Calculated properties

GGA-PBEsol run on AlGaIn2S6 in P-6m2 finished: harmonic average of the effective mass of holes over crystal directions = 0.795 m₀, modulus of rigidity (Hill average) = 30.09 GPa, Hill Young's modulus EH = 80.52 GPa, elastic stiffness constant C11 = 117.0 GPa, elastic stiffness constant C12 = 82.74 GPa
PET-OMat-S (machine-learned potential) run on Zn2CdP2 in P-42m, under 15 GPa finished: V/N = 17.5 A^3/atom
r²SCAN run on Ta3Si5 in Pmmm, lattice parameters set to Ta3As5 values finished: avg. NN distance rNN = 2.692 Å, average distance from the Si site to the atoms in its nearest-neighbour shell = 2.972 Å
r²SCAN run on Al3Zr3C5 in P6_3/mmc, under 1.5 GPa finished: ΔV/V = -0.712 %
PET-OMat-S (machine-learned potential) run on SnF2 in P41212, +0.8% uniaxial strain along [100] finished: wavenumber of the lowest-lying optical phonon at the Brillouin zone centre (negative if imaginary) = 33.16 1/cm
vdW-DF-C09 run on GaScO3 in R3c finished: V/N = 10.7 A^3/atom
PBE+D3(BJ) run on CdCl2 in R-3m, lattice parameters set to CdBr2 values finished: elastic stiffness constant C33 = 0.39 GPa, elastic stiffness constant C44 = 1.93 GPa
GFN1-xTB (tight binding) run on NbSe2, nanosheet, +2.4% in-plane biaxial strain finished: calculated energy band gap = 0.00 eV
HSE run on Hf2BiNaO6 in P4/mmm finished: calculated direct gap Eg,dir = 4.055 eV
PBE0@PBE run on cubic perovskite AlLaO3, +1.5% [110] uniaxial strain finished: calculated direct gap Eg,dir = 5.864 eV; vs expt.: unstrained AlLaO3 (R-3c): band gap 5.6 eV (single crystal, optical measurement)
PET-OMAD-S (machine-learned potential) run on Si5CGe4 in I-4m2, -1% isotropic strain within the (001) plane finished: V/N = 18.3 A^3/atom
HSE06@PBE run on AlGaSeS in P3m1, (0001)-plane biaxial strain: +2.4%, cell clamped out of plane finished: calculated energy band gap = 1.87 eV
GGA-PBEsol run on MnGeO3 in R3c, under 2.5 GPa (remark: not the ground state) finished: cell length a = 5.121 Å, unit cell dimension c = 12.94 Å, density ρ = 5.953 g/cm3, avg. NN distance rNN = 1.914 Å; vs expt.: MnGeO3 (orthopyroxene, Pbca) at ambient pressure: density 4.777 g/cm³ (calculated from lattice constants, X-ray diffraction)
GGA-PBEsol run on NbRuMn2O6 in R3 (remark: not the ground state) finished: V/N = 10.8 A^3/atom
LDA run on wurtzite AlAs, -3% isotropic strain within the (0001) plane finished: V/N = 21.5 A^3/atom; vs expt.: unstrained AlAs (F-43m): volume 22.67 Å³/atom (diffraction)
GGA-PBEsol run on C15 Co2Y finished: ΔHf = -0.19 eV atom⁻¹